According to PBEsol, monoclinic ZnSiO3 (001) (C2/m) (11.0 Å thick film) has an ionization potential of 7.7 eV.
According to vdW-DF-cx, a sheet of SnBiSbTe4 (R3m) (2 layers) (remark: doubtful) has an ionization potential of 4.8 eV.
According to r²SCAN, the (110) surface of 3C-SiC (F-43m) (6.2 Å film, hydrogen-capped) has an ionization potential of 5.3 eV.
According to PBE+D3, wurtzite CdS (10-10) (P63mc) (10.9 Å thick film) has an ionization potential of 6.0 eV. Experimentally, CdS (P63mc) has an ionisation energy of 7.26 eV (photoemission).
At the r²SCAN level, orthorhombic SrZrO3 (001) (Pnma) (8.6 Å thick film) shows an ionization potential of 6.0 eV.
At the LDA level, neutral sulfur on the selenium site (S_Se) in a sheet of Ga2SeS (supercell size: 48 atoms) shows an ionization potential of 5.7 eV.
At the TPSS level, a 2D sheet of GaSe shows an ionization potential of 5.6 eV.
At the HSE06@PBE level, the (010) surface of In4P3As (Cm) (6.3 Å film) shows an ionization potential of 5.8 eV.
At the PBE0@PBE level, a 2D sheet of β-MgCl2 (P-3m1) (thickness 1 layer) shows an ionization potential of 9.6 eV.
At the PBEsol level, orthorhombic CdHg4S5 (100) (Imm2) (6.2 Å thick film) shows an ionization potential of 5.6 eV.
At the r²SCAN level, rhombohedral ZnSnBi2 (11-20) (R3m) (4.6 Å thick film) shows an ionization potential of 4.5 eV.
At the PBEsol level, trigonal ScGaN2 (11-20) (P3m1) (8.4 Å thick film) shows an ionization potential of 4.4 eV.
At the r²SCAN level, the (110) surface of antifluorite Li2S (Fm-3m) (6.0 Å film) shows an ionization potential of 5.6 eV.
At the PBEsol level, trigonal In2NAs (11-20) (P3m1) (7.7 Å thick film) shows an ionization potential of 5.0 eV.
According to PBEsol, monoclinic In3AlGaP5 (010) (Cm) (8.1 Å thick film) has an ionization potential of 5.4 eV.
According to PBE0@PBE, a 2D sheet of AsSbBr3I3 (remark: doubtful) has an ionization potential of 7.7 eV.